DFT results

| formula | symmetry | case | measured | functional | result |
|---|---|---|---|---|---|
| Ge₅C₇ | P3m1, No. 156 | at p = 2 GPa | - | GFN1-xTB (tight binding) | atomic volume 11 Å3/atom |
| NiFeB₂ | Amm2, No. 38 | -0.75% strain applied along the [100] axis | - | PET-OMat-S (machine-learned potential) | elastic strain energy 0.382 meV/atom; uniaxial stress σ (positive in tension) -2.046 GPa |
| orthorhombic tungsten telluride | - | applied [010]–[100] shear of +1.5% | WTe2 (1T' monolayer, Pmn21): band gap 0.06 eV (monolayer, film, ARPES) | vdW-DF-cx | theoretical Eg 0.0 eV |
| Mn2Fe2PbO8 | P21/c | - | - | r²SCAN | maximum site-projected spin moment 4.000 Bohr magnetons |